DFT results

[optB86b-vdW] CaMn2O4 (Pbcm): volume per atom = 10.8 Å3/atom; vs measured: volume 10.89 Å³/atom (293 K, diffraction)
[HSE06+D3] LuPd3 (Pm-3m): volume per atom = 15.9 Å3/atom; vs measured: volume 16.43 Å³/atom (diffraction)